HSE12 predicts that monoclinic ordered GeS<sub>0.5</sub>Se<sub>0.5</sub> (P2<sub>1</sub>/c) has a theoretical direct band gap of 1.797 eV. Experimentally, GeS0.5Se0.5 (alloy, Pnma) has a smallest direct gap of 1.38 eV (polarised absorption and photoreflectance).

N12-SX gives a two-dimensional structure of trigonal AlGaSeS (P3m1) (1L nanosheet) (remark: doubtful) a CBM depth below vacuum of 3.04 eV.

PBEsol gives monoclinic Cu<sub>3</sub>Co<sub>3</sub>Ta<sub>2</sub>(010) surface (Cm) (thickness t = 9.0 Å) a mean distance to the closest neighbouring atom of 2.464 Å, a distance between the top and bottom atomic planes of the slab of 7.258 Å and a minimum atomic pair distance r<sub>min</sub> of 2.381 Å.

PBEsol+SOC predicts that neutral interstitial rhodium in cubic RhZrAs (F-43m) (24 atoms per supercell) has a net spin magnetic moment per cell of 0.993 μB, a maximum site-projected spin moment of 0.451 μB and a magnitude of the largest atomic orbital magnetic moment of 0.050 μB.

r2SCAN gives tetragonal PbCaTe<sub>2</sub> (P4/mmm) a theoretical E<sub>g</sub> of 1.34 eV.

PBEsol predicts that tetragonal Al<sub>3</sub>IrFe<sub>2</sub>(101) surface (P4/mmm) (thickness t = 11.0 Å) has an E<sub>surf</sub> of 2.67 J/m².

SevenNet-l3i5 (machine-learned potential) gives Ge substituting for Ga in TiPt2Ga (Pmmn) (1 in 8) an energy of substitution of 0.51 eV.

HSE06 gives tetragonal InLaOSe<sub>2</sub>(100) surface (P4/nmm) (thickness t = 6.1 Å) a mean distance to the closest neighbouring atom of 2.438 Å, a distance between the top and bottom atomic planes of the slab of 4.566 Å and a minimum atomic pair distance r<sub>min</sub> of 2.236 Å.

HSE03+SOC gives the (100) surface of ZrNi2Cu (I4/mmm) (7.6 Å film) (remark: doubtful: it includes the strain energy of another functional's geometry) an E<sub>surf</sub> of 2.07 J/m².

BEEF-vdW predicts that an iodine-for-sulfur substitution (site 2 of 2) in a sheet of MoW<sub>3</sub>S<sub>4</sub>Te<sub>4</sub> (1/12 substitution) (remark: doubtful) has a work function Φ of 4.17 eV.

HSE06+D3(BJ) predicts that a two-dimensional structure of monoclinic MoTiS<sub>4</sub> (Cm) (2-layer) has a theoretical E<sub>g</sub> of 0.38 eV.

HSEsol predicts that a neutral Ge vacancy in NbRu3Ge2 (P4/mmm) (24-atom cell) has a DOS near E<sub>F</sub> (about ±0.4 eV) of 0.420 states/eV per atom.

HSE12s predicts that monoclinic AlCs<sub>6</sub>Sb<sub>3</sub> (P2<sub>1</sub>/m) has a theoretical E<sub>g</sub> of 1.03 eV.

HSE06 gives perovskite lanthanum titanium trioxide (Pnma) a DOS near E<sub>F</sub> (about ±0.4 eV) of 0.309 states/eV per atom.

r²SCAN+SOC gives a selenium-for-phosphorus substitution in cubic V<sub>3</sub>P (Pm-3n) (1/8 substitution) an energy of substitution of 1.45 eV.

r²SCAN+SOC predicts that the (001) surface of Y2HfP3 (I4/mmm) (16.3 Å film) (remark: doubtful: it includes the strain energy of another functional's geometry) has an E<sub>surf</sub> of 0.82 J/m².